First-principles data

[r2SCAN] B2S3 (boron trisulfide) (space group No. 1): energy of formation = -0.47 eV per atom [lab value: B2S3 (phase not stated): formation enthalpy -240.6 kJ/mol (298 K)]
[r²SCAN+rVV10] Se3SiTl2 (space group No. 2): net moment = 0.00 μB per atom
[BEEF-vdW] Mg-Ni-Al compound MgNiAl2 (space group No. 63), compare: mixture: formation energy in BEEF-vdW = -0.354 eV per atom, spread of the formation energy over BEEF-vdW's ensemble = 0.097 eV per atom, spread of the energy above the mixture of its competing phases = 52 meV per atom, share of the ensemble in which it lies below the mixture of its competing phases = 32 %
[LDA] I4PSZr4 (space group No. 10): net moment = 0.00 μB per atom
[optB86b-vdW] rubidium lithium tin oxide (RbLiSnO2) (space group No. 12): energy of formation = -1.66 eV per atom
[r2SCAN] U-Pd-Ga compound U4PdGa12 (space group No. 229): energy of formation = -0.48 eV per atom
[HSE06] CCaN2Th2 (space group No. 164): computed least direct gap = 0.68 eV
[phonons alone in PBEsol, at 300 K] lead niobium sulfide (PbNbS2) (space group No. 194): mean free path of electrons at 300 K = 17.0 nm
[r2SCAN] Li4MgP2 (space group R3m): energy of formation = -0.82 eV per atom
[r2SCAN] Ca7Mg5O24Te4 (space group No. 146): net moment = 0.00 μB per atom
[r2SCAN] aluminum boride (AlB) (space group No. 194): share of sunlight that a flat surface absorbs = 19 %, plasmonic quality −ε1/ε2 at 633 nm = 1.16, reflectance at 633 nm = 80 %, transmittance of daylight through a film 10 nm thick = 18 %
[r2SCAN] AgTaO3 (space group F-43m): net moment = 0.00 μB per atom
[HSE06] GeTe6Ti (space group No. 12): computed band gap = 0.59 eV
[PBEsol] magnesium zirconium tantalum oxide (MgZrTa2O8) (space group No. 15): density = 7.34 g/cm³
[r²SCAN+rVV10] B2Cl8NaRb (space group No. 166): net moment = 0.00 μB per atom
[r2SCAN] Na2O6TeZn2 (space group No. 20): density = 4.98 g/cm³, energy above competing phases = 10 meV/atom, cohesive energy = 3.81 eV/atom
[HSE06] RbTaB6O12 (space group R-3c): computed band gap = 6.56 eV
[r2SCAN] C2HfN8Th3 (space group No. 5): net moment = 0.00 μB per atom
[r2SCAN] BCuS2 (space group No. 122): computed least direct gap = 1.95 eV [lab value: optical gap 3.61 eV (at an unstated temperature, by diffuse reflectance, on a powder)]
[HSE06] AsNaSe2 (space group No. 6): computed band gap = 0.62 eV [lab value: AsNaSe2 (gamma, monoclinic Pc): band gap 1.87 eV (powder, 300 K, diffuse reflectance)]
[phonons alone in PBEsol, at 300 K] tetragonal tungsten silicide (space group No. 139): mean free path of electrons at 300 K = 45.7 nm
[PBEsol] La-Ir-In compound La2IrIn8 (space group No. 123): product of λ and the phonons' mean square energy = 48 meV², logarithmic mean energy of the phonons that couple = 10.3 meV
[PBEsol, with the gap widened to HSE06's] thallium lanthanum cadmium selenide (TlLaCd2Se4) (space group No. 164), carriers: electrons: electronic permittivity with the gap widened to HSE06's = 7.4, static permittivity with the gap widened to HSE06's = 20.0
[r2SCAN] CsSCN (caesium thiocyanate) (space group No. 62): computed band gap = 4.76 eV
[PBEsol, harmonic] B2 YZn (space group No. 221): lowest optical phonon at Γ (negative if imaginary) by PBEsol = 148 cm⁻¹, highest phonon at Γ without the LO shift by PBEsol = 148 cm⁻¹, lowest phonon among the waves that double the cell (negative if imaginary) by PBEsol = 42 cm⁻¹, most imaginary phonon (negative, or 0 if there is none) by PBEsol = 0 cm⁻¹, top of the phonon spectrum by PBEsol = 174 cm⁻¹, mean phonon frequency by PBEsol = 113 cm⁻¹
[HSE06+D3] AlO6Sb2Sc (space group No. 146): net moment = 0.00 μB per atom
[HSE06+D3] AgP2S6Sc (space group No. 163): computed least direct gap = 2.98 eV, density = 3.35 g/cm³, energy above competing phases = -38 meV/atom
[r2SCAN] copper cobalt rhodium oxide (Cu2CoRhO4) (space group No. 12): electronic permittivity = 10.29, lowest optical vibration at Γ = 103 cm⁻¹, highest vibration at Γ, with the longitudinal shift = 727 cm⁻¹, mean frequency of the polar vibrations = 577 cm⁻¹
[r²SCAN+rVV10] InTe (indium(II) telluride) (space group No. 160): density = 5.63 g/cm³, energy above competing phases = -41 meV/atom, cohesive energy = 3.01 eV/atom [lab value: InTe (tetragonal, I4/mcm): density 6.29 g/cm³]
[r²SCAN, from the optical spectrum] PtZnAs (space group F-43m): plasma energy of the free electrons = 6.25 eV
[r2SCAN] cesium sodium zirconium fluoride (CsNaZrF6) (space group No. 216): net moment = 0.00 μB per atom
[r²SCAN+rVV10] AuAlGeTe3 (space group R3m): lowest optical vibration = -25 cm⁻¹, highest vibration at Γ, with the longitudinal shift = 379 cm⁻¹